Computed values

polar orthorhombic (Pca21) HfO2 with In on 12.5% of the cation sites and Ta on 12.5% of the cation sites, stress-free, one quasi-random Hf24In4Ta4O64 cell / GGA-PBEsol (remark: not checked against measurements) / lattice parameter a 5.235 angstrom / b 5.010 angstrom / lattice constant c 5.048 angstrom
cation-deficient wurtzite AlN with 4.17% of cation sites vacant to compensate O on 12.5% of anion sites, Al₄₆N₄₂O₆ supercell, cell shape and volume relaxed to zero stress / HSE (remark: not checked against measurements) / lattice parameter a 3.106 angstrom / lattice constant c 4.950 angstrom
rock-salt BaO, stress-free, space group Fm-3m, pseudocubic axes a ≤ b ≤ c / GGA-PBEsol / lattice parameter a 5.492 angstrom / lattice constant b 5.492 angstrom / lattice parameter c 5.492 angstrom / V per formula unit 41.41 Å3
planar-constrained hexagonal h-ZnO with 33.3% of the cations replaced by Mg, -3% biaxial strain relative to the wurtzite phase's (0001) plane, one Zn₃₂Mg₁₆O₄₈ SQS cell / r²SCAN+rVV10 (remark: not checked against measurements) / lattice parameter a 3.142 angstrom / lattice constant c 5.473 angstrom
wurtzite Ga₀.₇₅Sc₀.₂₅N doped with 2.08% Y on the cation sites, σ = 0, single SQS configuration, Ga₃₅Sc₁₂YN₄₈ / HSE (remark: not checked against measurements) / lattice parameter a 3.286 angstrom / lattice constant c 5.211 angstrom
orthorhombic Rh₃LaSi₂ (Imma, orthorhombic), unit cell chosen so that c < a < b / r²SCAN / lattice parameter a 7.143 angstrom / lattice constant b 9.804 angstrom / lattice parameter c 5.629 angstrom
HfO₂ (polar orthorhombic Pca2₁) doped with Y on 6.25% of the cation sublattice and charge-balanced by vacancies on 1.56% of O sites, (111) epitaxial film, +2% biaxial strain, alloy modeled by one Hf₃₀Y₂O₆₃ SQS / r²SCAN (remark: not checked against measurements) / lattice parameter a 5.305 angstrom / b 5.090 angstrom / lattice constant c 5.121 angstrom
tetragonal IrTi / r²SCAN (remark: the lattice has imaginary phonons at 295 K in one or more functionals) / lattice parameter a 2.925 angstrom / lattice parameter c 3.475 angstrom; vs measured: a = 2.948, c = 3.499 Å (diffraction)